First-principles data

Compound  Symmetry  Case  Theory  Remark  Highest phonon wavenumber at q = 0 (without LO–TO splitting) [cm^-1]  observed
KLi2CuO2  I4/mmm  -  SevenNet-l3i5 (machine-learned potential)  without LO-TO splitting  670  -
ordered Hf₀.₅Ti₀.₅Te₂  No. 10  under 6 GPa  rVV10  without LO-TO splitting  260  -
AsBiSe  No. 12  under 1 GPa  BEEF-vdW  without LO-TO splitting  213  -
low-pressure BMg₃N₃  -  (0001) biaxial strain, ε = -1.5%  HSE06  without LO-TO splitting  1886  -
Ba₂CuNi  No. 160  -  SevenNet-0 (machine-learned potential)  without LO-TO splitting  130  -
Hg₂Mg₃S₃Te₂  No. 160  -  MACE-MPA-0 (machine-learned potential)  without LO-TO splitting  314  -
Fe2Pd3Ni  C2/m  -  EAM (force field)  without LO-TO splitting  247  -
Ca₃Ni₂O₅  No. 71  -  PET-OMat-S (machine-learned potential)  without LO-TO splitting  630  -
Ag₂Se₂Sr  No. 166  -  SevenNet-0 (machine-learned potential)  without LO-TO splitting  137  -
BrCdHO  No. 186  (0001) biaxial strain, ε = +3%  r²SCAN  without LO-TO splitting  3711  -
K₂Pd₃Se₄  No. 69  -  HSE06  without LO-TO splitting  257  -
Hf₅S₆Ti  No. 189  -  HSE06  without LO-TO splitting  367  -
Mo₄Pt  No. 166  -  PBEsol  without LO-TO splitting  240  -
AgI₂Tl  No. 140  under 2 GPa  r²SCAN  without LO-TO splitting  138  -
HfZr2Cu  P4/mmm  +0.8% biaxial strain in the (001) plane  r²SCAN  without LO-TO splitting  175  -
AlGeTe₂  No. 166  with the lattice vectors of InGeTe₂  HSE06  without LO-TO splitting  208  -
ordered Ba₂Sb₀.₅P₀.₅  No. 123  -  PBEsol  without LO-TO splitting  196  -
ordered Zn₀.₂₅Hg₀.₇₅S  No. 38  -  r²SCAN  without LO-TO splitting  311  -
Ga₃O₇V  No. 160  (11-20) biaxial strain, ε = +1%  PBEsol  without LO-TO splitting  990  -
BaPdCuGa  R3m  -  HSE12s  without LO-TO splitting  186  -
ScGe2  Cmcm  +2% biaxial strain in the (001) plane, other dimensions held  r²SCAN  without LO-TO splitting  256  -
La3GaC  Pm-3m  on the lattice of Gd3GaC  PBEsol  without LO-TO splitting  221  -
Y2Sc3In2N7  R3m  -  HSE06  without LO-TO splitting  642  -
F₆MnPb  No. 166  -  N12  without LO-TO splitting  613  -
Ni₂SnZr₂  No. 65  (010) biaxial strain, ε = +1.5%  HISS  without LO-TO splitting  248  -
CsS₂Sc  No. 166  -  PET-OMat-S (machine-learned potential)  without LO-TO splitting  307  -
BaO₂Zn  No. 63  (010) biaxial strain, ε = +2%  PBEsol  without LO-TO splitting  613  -
S₄Se₂Sn₂Zr  No. 156  under 3 GPa  PET-OMat-S+D3(BJ) (machine-learned potential)  without LO-TO splitting  356  -
MgSeTe₂Zn₂  No. 44  -  PBEsol  without LO-TO splitting  271  -
Ti2Ru3Bi2  R3m  -  HSE06  without LO-TO splitting  268  -
Ba₂Bi₃  No. 71  (001) biaxial strain, ε = +1%  PBEsol  without LO-TO splitting  105  -
rhombohedral BaO₃Ti  No. 160  -  PBEsol  without LO-TO splitting  512  highest zone-centre phonon 522 cm⁻¹ (single crystal, Raman scattering)